Computed values

With PBE, we obtain for LiTaO3 [P4/mbm] a volume of 12 Å³ per atom. In experiments on LiTaO3 (R3c), the volume is 10.57 Å³/atom (293 K, diffraction).
With rigid-ion Morse (force field), we obtain for SnSiO4 [P2, #3] a volume of 15 Å³ per atom.
With PET-OMAD-S (machine-learned potential), we obtain for ZrTi5N6 [C2/m] (-1.2% uniaxial strain along [010]) a volume of 10 Å³ per atom.
Calculations on AlSb (aluminum antimonide) [Cmcm, #63] with revTPSS yield a volume of 23 Å³ per atom. When AlSb (F-43m) is measured, the volume is 28.86 Å³/atom (diffraction).
With PBE, we obtain for CoPtSi4 (cobalt platinum silicide) [R-3m, #166] a volume of 15 Å³ per atom.
Calculations on Ge3Si11 [Imm2, #44] (at 3 gigapascals) with SevenNet-l3i5 (machine-learned potential) yield a volume of 20 Å³ per atom.
With PBEsol, we obtain for In3AlAs4 [R3m] a volume of 27 Å³ per atom.
With LDA, we obtain for Ga2AsSb [P3m1, #156] a volume of 25 Å³ per atom.
Calculations on InAlO3 (indium aluminum oxide) [P6_3/mmc, #194] with r2SCAN yield a volume of 11 Å³ per atom.
With PBEsol, we obtain for SrPd2As2 (strontium palladium arsenide) [I4/mmm, #139] ((001) in-plane biaxial strain of +3%) a volume of 20 Å³ per atom.
Calculations on Pt2Co21B6 (platinum cobalt boride) [Fm-3m, #225] with MACE-MPA-0 (machine-learned potential) yield a volume of 10 Å³ per atom.
With SevenNet-0 (machine-learned potential), we obtain for Sr2ZrSnO6 (strontium zirconium tin oxide) [I4/m, #87] a volume of 14 Å³ per atom.
Calculations on SnPtS4 (tin platinum sulfide) [C2/m, #12] ((100) in-plane biaxial strain of +1%) with LDA yield a volume of 20 Å³ per atom.
Calculations on ScAl5N6 [R32] with PET-OMAD-S+D3(BJ) (machine-learned potential) yield a volume of 10 Å³ per atom.
With rigid-ion Morse (force field), we obtain for CaZrO3 (calcium zirconium oxide) [P3m1, #156] ((0001) in-plane biaxial strain of -2%) a volume of 13 Å³ per atom. Measurements on unstrained CaZrO3 (Pm-3m) find a volume of 12.99 Å³/atom (diffraction).
Calculations on wurtzite GaN [P6_3mc, #186] ((11-20) in-plane biaxial strain of -1.5%) with SCAN yield a volume of 11 Å³ per atom. Experiment gives unstrained GaN (P63mc) a volume of 11.52 Å³/atom (diffraction).
With PET-MAD-S 1.6 (machine-learned potential), we obtain for ScInN2 (scandium indium nitride) [R-3m, #166] (uniaxially strained by +1.5% along [0001]) a volume of 12 Å³ per atom.
With PBE, we obtain for Na3BiSe3 (sodium bismuth selenide) [P2_13, #198] (at 2 gigapascals) a volume of 24 Å³ per atom.
With PBEsol, we obtain for Sr2NiTeO6 [I4/m, #87] a volume of 12 Å³ per atom. Experiment gives Sr2NiTeO6 (C2/m) a volume of 12.33 Å³/atom (diffraction).
Calculations on LaTaO4 [R-3m] with CHGNet 0.3.0 (machine-learned potential) yield a volume of 13 Å³ per atom. In experiments on LaTaO4 (Cmc21), the volume is 13.61 Å³/atom (diffraction).
With PBEsol, we obtain for Cs2Tl2I3Cl3 [R3m, #160] a volume of 40 Å³ per atom.
Calculations on Sn [P6_3/mmc, #194] with GFN1-xTB (tight binding) yield a volume of 34 Å³ per atom. In the lab, Sn (I41/amd) shows a volume of 27.06 Å³/atom (298 K, diffraction).
Calculations on 2H-MoTe2 ((0001) in-plane biaxial strain of +0.75%) with rev-vdW-DF2 yield a volume of 26 Å³ per atom. As measured, unstrained MoTe2 (P63/mmc) has a volume of 24.96 Å³/atom (diffraction).
With PET-MAD-S 1.6 (machine-learned potential), we obtain for TiS2 (titanium sulfide) [P4_2/nmc, #137] a volume of 19 Å³ per atom. Experiment gives TiS2 (C2/m) a volume of 39.12 Å³/atom (diffraction).
With LDA, we obtain for Zn6S5Se [P3m1, #156] a volume of 19 Å³ per atom.
Calculations on hexagonal close-packed Ni with WC yield a volume of 10 Å³ per atom. Experimentally, Ni (Fm-3m) has a volume of 10.94 Å³/atom (293 K, diffraction).
Calculations on rock salt MgS with PBE+D3(BJ) yield a volume of 18 Å³ per atom. As measured, it has a volume of 17.61 Å³/atom (diffraction).
Calculations on SrSnO3 [P4/mbm] with vdW-DF-cx yield a volume of 14 Å³ per atom. When SrSnO3 (Pnma) is measured, the volume is 13.13 Å³/atom (diffraction).
Calculations on In2WO6 (indium tungsten oxide) [P4_2/mnm, #136] ((001) in-plane biaxial strain of -2%) with PET-MAD-S 1.6 (machine-learned potential) yield a volume of 12 Å³ per atom.
Calculations on AgBr (silver bromide) [Fm-3m, #225] with PBE yield a volume of 25 Å³ per atom. Measurements on AgBr (Fm-3m) find a volume of 24.04 Å³/atom (diffraction).
With PET-MAD-S 1.6 (machine-learned potential), we obtain for SbWAs3 [R-3c] a volume of 22 Å³ per atom.
Calculations on HgCuAs [P4/nmm] (at 3 GPa) with PET-MAD-S 1.6 (machine-learned potential) yield a volume of 18 Å³ per atom.